{"formula": "TiSnS2Se2", "sg": "C2/m", "case": "+1.6% biaxial strain in the (100) plane", "xc": "HISS", "DOS near E_F (about ±0.2 eV) [states/eV per atom]": 0.044}
{"formula": "titanium tungsten chromium nitride (TiW2CrN4)", "sg": "P3m1", "case": "-3.6% biaxial strain in the (0001) plane", "xc": "optPBE-vdW", "DOS near E_F (about ±0.4 eV) [states/eV per atom]": 0.490}
{"formula": "α-nitrogen (N)", "case": "-3.6% uniaxial strain along [110]", "xc": "DD-RSH-CAM", "calculated energy band gap [eV]": 14.9, "expt.": "N2 (Pa-3): optical gap 8.5 eV (film, 6 K, VUV absorption)"}
{"formula": "HgCd3Se2Te2", "sg": "R3m", "case": "-3% biaxial strain in the (10-10) plane, other dimensions held", "xc": "Stillinger-Weber (force field)", "strain energy [meV atom⁻¹]": 19.82, "average in-plane normal stress (+ tensile, − compressive) [GPa]": -3.613}